{"compound": "hexagonal WAl5", "space_group": "P6322, no. 182", "system": "Mo substitutional on W (Mo_W), 1 in every 6 substituted", "method": "DFT (LDA)", "electronic density of states near the Fermi level (within about 0.4 eV) [states/eV per atom]": 0.197}
{"compound": "SrYGa", "space_group": "P4/nmm", "system": "neutral Y vacancy, 24-atom cell", "method": "TASK", "electronic density of states near the Fermi level (within about 0.4 eV) [states/eV per atom]": 0.728}
{"compound": "rhombohedral TiV7", "space_group": "R-3m, no. 166", "system": "neutral vanadium-on-Ti antisite, simulation box of 32 atoms", "method": "HISS", "electronic density of states near the Fermi level (within about 0.4 eV) [states/eV per atom]": 1.198}
{"compound": "rock-salt hafnium nitride", "space_group": "Fm-3m, no. 225", "system": "Li substitutional on Hf (Li_Hf), Li doping level: 12.5%", "method": "M06-SX", "electronic density of states near the Fermi level (within about 0.4 eV) [states/eV per atom]": 0.166}
{"compound": "tetragonal Ti3Cu4", "space_group": "I4/mmm, no. 139", "method": "WC", "electronic density of states near the Fermi level (within about 0.4 eV) [states/eV per atom]": 0.581, "spin polarization ratio near the Fermi energy [%]": 3.13, "maximum local spin moment [μ_B]": 0.330, "experimental value": "ordered moment = 0.17 μB (single crystal, for Ti, 5 K, single-crystal neutron diffraction)"}
{"compound": "tetragonal Fe5Al3B2", "space_group": "P4/mbm, no. 127", "system": "O substitutional on B (O_B), O doping level: 25%", "method": "DFT-PBEsol", "electronic density of states near the Fermi level (within about 0.4 eV) [states/eV per atom]": 0.884, "spin polarization ratio near the Fermi energy [%]": -33.38, "net spin magnetization integrated over the cell [μ_B]": 9.165, "maximum local spin moment [μ_B]": 2.077}
{"compound": "orthorhombic Ti5GeSi2", "space_group": "Fmmm, no. 69", "method": "DFT-r2SCAN", "electronic density of states near the Fermi level (within about 0.4 eV) [states/eV per atom]": 0.971}
{"compound": "A15 niobium-germanium", "space_group": "Pm-3n, no. 223", "system": "Mg substitutional on Nb (Mg_Nb), Mg doping level: 16.7%", "method": "DFT-HSE06", "electronic density of states near the Fermi level (within about 0.4 eV) [states/eV per atom]": 0.508}
{"compound": "hexagonal Ru2B3", "space_group": "P63/mmc, no. 194", "system": "Ga substitutional on Ru (Ga_Ru), Ga doping level: 25%", "method": "OFR2", "electronic density of states near the Fermi level (within about 0.4 eV) [states/eV per atom]": 0.454}
{"compound": "rhombohedral BaTi4S8", "space_group": "R-3m, no. 166", "method": "DFT-PBEsol", "electronic density of states near the Fermi level (within about 0.4 eV) [states/eV per atom]": 0.484, "isotropic shear modulus μ (Hill approximation) [GPa]": 28.52, "Young's modulus (Voigt–Reuss–Hill average) [GPa]": 70.97, "elastic stiffness constant C11 [GPa]": 120.7, "elastic stiffness constant C12 [GPa]": 25.77, "elastic stiffness constant C13 [GPa]": 19.21}
{"compound": "L12 Ni3In", "method": "DFT-HSE06", "electronic density of states near the Fermi level (within about 0.4 eV) [states/eV per atom]": 0.330, "spin polarization ratio near the Fermi energy [%]": -17.77, "maximum local spin moment [μ_B]": 0.570}
{"compound": "orthorhombic nickel trialuminide", "space_group": "Pnma, no. 62", "system": "Fe substitutional on Al (Fe_Al) (3-fold site), Fe doping level: 8.33%", "method": "DFT (LDA)", "electronic density of states near the Fermi level (within about 0.4 eV) [states/eV per atom]": 0.299}
{"compound": "tetragonal Hf5VNb2Co4", "space_group": "I4/mmm, no. 139", "method": "HSE12s", "electronic density of states near the Fermi level (within about 0.4 eV) [states/eV per atom]": 0.509, "spin polarization ratio near the Fermi energy [%]": 10.96, "maximum local spin moment [μ_B]": 1.743}
{"compound": "tetragonal vanadium disilicide", "space_group": "I4/mmm, no. 139", "method": "DFT (LDA)", "electronic density of states near the Fermi level (within about 0.4 eV) [states/eV per atom]": 0.436}
{"compound": "Mg4Pt3", "space_group": "R-3m", "method": "DFT-r2SCAN", "electronic density of states near the Fermi level (within about 0.4 eV) [states/eV per atom]": 0.301}
{"compound": "monoclinic HfNbCoSi2", "space_group": "C2/m, no. 12", "method": "r2SCAN+SOC", "electronic density of states near the Fermi level (within about 0.4 eV) [states/eV per atom]": 0.537}